First-principles data

DFT (PBEsol) run on Cd3Mg2SeTe4 in I-4m2 (remark: doubtful) finished: average ε_∞ = 7.327, direction-averaged n(0) = 2.707
DFT-LDA run on ullmannite-type IrSbSe in P2_13 finished: average ε_∞ = 18.47, direction-averaged n(0) = 4.298, birefringence n_∥ − n_⊥ relative to the optic axis = 0.000
DFT (PBEsol) run on HgBe7S5Se3 in P3m1 (remark: doubtful) finished: average ε_∞ = 6.236, direction-averaged n(0) = 2.497
DFT (PBEsol) run on YScIn2N4 in I-4m2 (remark: doubtful) finished: average ε_∞ = 9.717, direction-averaged n(0) = 3.117
N12 run on PbCdBr2I2 in C2/m (remark: doubtful) finished: average ε_∞ = 4.752, direction-averaged n(0) = 2.180
r2SCAN meta-GGA run on Zr2TiGeO8 in Pmmm finished: average ε_∞ = 5.243, direction-averaged n(0) = 2.290
r2SCAN meta-GGA run on Sr2CaF6 in Immm finished: average ε_∞ = 2.173, direction-averaged n(0) = 1.474
r²SCAN+D3(BJ) run on Hf2SiGeO8 in I-4m2 finished: average ε_∞ = 3.833, direction-averaged n(0) = 1.958, birefringence n_∥ − n_⊥ relative to the optic axis = 0.076
r2SCAN meta-GGA run on CsLiHgTe2 in Cmme finished: average ε_∞ = 4.975, direction-averaged n(0) = 2.231
DFT (PBEsol) run on NaLi2AgSr2S4 in Cm finished: average ε_∞ = 4.984, direction-averaged n(0) = 2.232
DFT (PBEsol) run on BeZnSnSiAs4 in I-4 (remark: doubtful) finished: average ε_∞ = 13.41, direction-averaged n(0) = 3.662
r²SCAN+D3(BJ)-ATM run on Li2MgBr4 in Cmmm finished: average ε_∞ = 3.201, direction-averaged n(0) = 1.789
r2SCAN meta-GGA run on CsKRb2Li4Te4 in I4mm finished: average ε_∞ = 4.145, direction-averaged n(0) = 2.036, birefringence n_∥ − n_⊥ relative to the optic axis = -0.071
DFT (PBEsol) run on Be4ZnCdSe6 in P1 finished: average ε_∞ = 6.628, direction-averaged n(0) = 2.575
r2SCAN meta-GGA run on BaHCl2 in P2/m finished: average ε_∞ = 2.848, direction-averaged n(0) = 1.688
r²SCAN+D3(BJ)-ATM run on LaTaO4 in Cmc21, -3.6% biaxial strain in the (010) plane, other dimensions held finished: average ε_∞ = 4.745, direction-averaged n(0) = 2.178; vs experiment: unstrained LaTaO4 (monoclinic P21/c): electronic permittivity = 4.63 (ceramic, 300 K, infrared reflectivity fit)
r²SCAN+D3(BJ)-ATM run on Y4In2O9 in Cm finished: average ε_∞ = 4.324, direction-averaged n(0) = 2.079
r2SCAN meta-GGA run on MgZn3Ge2O8 in R-3m finished: average ε_∞ = 3.879, direction-averaged n(0) = 1.970, birefringence n_∥ − n_⊥ relative to the optic axis = 0.024
DFT (PBEsol) run on HfAuAl in F-43m (remark: doubtful) finished: average ε_∞ = 20.94, mean phonon thermal conductivity κ_ph at a temperature of 300 K = 31.20 W m⁻¹ K⁻¹, κ_l,avg (300 K, no isotope scattering) = 31.42 W m⁻¹ K⁻¹, direction-averaged n(0) = 4.576
r2SCAN meta-GGA run on BaWS4 in I4_1/a finished: average ε_∞ = 5.138, direction-averaged n(0) = 2.267
DFT (PBEsol) run on RbCsK3F5 in Cm finished: average ε_∞ = 2.154, direction-averaged n(0) = 1.468
EV93 run on CsYS2O8 in P-3m1, on the lattice of CsScS2O8 finished: average ε_∞ = 2.439, direction-averaged n(0) = 1.562, birefringence n_∥ − n_⊥ relative to the optic axis = 0.000
DFT (PBEsol) run on Sr2SiO4 in P2_1/m finished: average ε_∞ = 3.167, direction-averaged n(0) = 1.780; vs experiment: Sr2SiO4 (phase not stated): refractive index = 1.766 (at 486.1 nm, greatest principal value)
r²SCAN+D3(BJ)-ATM run on CaTiO3 in R-3 finished: average ε_∞ = 4.365, direction-averaged n(0) = 2.089, birefringence n_∥ − n_⊥ relative to the optic axis = -0.225; vs experiment: CaTiO3 (perovskite, Pnma): electronic permittivity = 6.3, size of the birefringence = 0.017 (at 589 nm); CaTiO3 (perovskite, orthorhombic, Pnma): refractive index = 2.4 (at 589 nm, mean index)